DFT results

NiVO$_{4}$ (C2/m) by r2SCAN+U -> bulk modulus B$_{0}$ 130 GPa
Sc$_{5}$Ti$_{3}$N$_{8}$ (R$\bar{3}$m) by GGA-PBEsol -> bulk modulus B$_{0}$ 246 GPa
K$_{2}$B$_{2}$Se$_{7}$ (C2/c) by r2SCAN meta-GGA -> bulk modulus B$_{0}$ 18 GPa
Li$_{4}$Sr$_{3}$La$_{5}$O$_{12}$ (Pm) by r2SCAN+rVV10 -> bulk modulus B$_{0}$ 114 GPa
Cu2ZnSiSe2S2 (C2) by r2SCAN+rVV10 -> bulk modulus B$_{0}$ 82 GPa
HoThCo4 (Pmmm) by r2SCAN meta-GGA -> bulk modulus B$_{0}$ 112 GPa
Mg$_{3}$P$_{2}$ (P$\bar{3}$m1) by r2SCAN+rVV10 -> bulk modulus B$_{0}$ 67 GPa
Ti$_{8}$C$_{3}$N$_{2}$ (R$\bar{3}$m) by r2SCAN meta-GGA -> bulk modulus B$_{0}$ 189 GPa
LiLa2TaO6 (P21/c) by r2SCAN meta-GGA -> bulk modulus B$_{0}$ 103 GPa
CuBe$_{4}$Al (F$\bar{4}$3m) by r2SCAN meta-GGA -> bulk modulus B$_{0}$ 132 GPa
Sc$_{3}$C$_{4}$ (P4/mnc) by r2SCAN meta-GGA -> bulk modulus B$_{0}$ 143 GPa [experimental value: bulk modulus 144 GPa]
Ge$_{5}$Te$_{6}$ (R$\bar{3}$m) by r2SCAN+rVV10 -> bulk modulus B$_{0}$ 40 GPa
PtGa15Sn8O32 (P1) by r2SCAN meta-GGA -> bulk modulus B$_{0}$ 61 GPa
V$_{2}$Rh$_{5}$Ge (Cmmm) by r2SCAN meta-GGA -> bulk modulus B$_{0}$ 239 GPa
Hf$_{2}$Be$_{17}$ (R$\bar{3}$m) by r2SCAN meta-GGA -> bulk modulus B$_{0}$ 134 GPa
PmIr$_{2}$P$_{2}$ (P4/nmm) by r2SCAN meta-GGA -> bulk modulus B$_{0}$ 197 GPa
GeMo4S8 (F-43m) by r2SCAN+rVV10 -> bulk modulus B$_{0}$ 100 GPa
BaMg$_{3}$Ga (P2$_{1}$/m) by r2SCAN meta-GGA -> bulk modulus B$_{0}$ 28 GPa
BaRh$_{5}$As$_{3}$ (Cmcm) by r2SCAN meta-GGA -> bulk modulus B$_{0}$ 148 GPa
Ba$_{3}$Cd$_{9}$In$_{2}$ (Immm) by r2SCAN meta-GGA -> bulk modulus B$_{0}$ 38 GPa
AuGa (Pnma) by r2SCAN meta-GGA -> bulk modulus B$_{0}$ 100 GPa
PdTe (P4$_{2}$/m) by r2SCAN meta-GGA -> bulk modulus B$_{0}$ 83 GPa
Sc$_{2}$VIr$_{5}$B$_{2}$ (P4/mbm) by r2SCAN meta-GGA -> bulk modulus B$_{0}$ 252 GPa
kesterite Cu$_{2}$ZnSnS$_{4}$ by r2SCAN+rVV10 -> bulk modulus B$_{0}$ 81 GPa [experimental value: bulk modulus 74 GPa (ordered kesterite, 300 K, high-pressure powder XRD)]